PET-MAD-S 1.6 (machine-learned potential) predicts that Al4InN6Sc (space group Cm, No. 8) has a compression modulus of 181 GPa.

PET-MAD-S 1.6 (machine-learned potential) gives GeSiW2 (space group P-6m2, No. 187) a compression modulus of 218 GPa.

PET-MAD-S 1.6 (machine-learned potential) predicts that ZrWMo2N4 (space group P2/m) has a compression modulus of 289 GPa.

DFT (PBEsol) predicts that cubic perovskite YAlO3 (space group Pm-3m) has a compression modulus of 214 GPa. Experimentally, YAlO3 (Pnma) has a bulk modulus of 192 GPa.

MACE-MPA-0 (machine-learned potential) predicts that GaN4ScY2 (space group R3m, No. 160) has a compression modulus of 173 GPa.

PET-MAD-S 1.6 (machine-learned potential) gives CHf (space group P63/mmc, No. 194) (starting from the NiAs-type structure) a compression modulus of 197 GPa. In the lab, CHf (Fm-3m) shows a bulk modulus of 242 GPa (room-temperature experiment of Brown et al. 1966).

PET-OMat-S+D3(BJ) (machine-learned potential) predicts that wurtzite InAs (space group P63mc) has a compression modulus of 53 GPa. Experimentally, InAs (F-43m) has a bulk modulus of 59.1 GPa (300 K, average of literature values).

DFT (PBE) predicts that L12 Ag3Au (space group Pm-3m) has a compression modulus of 106 GPa.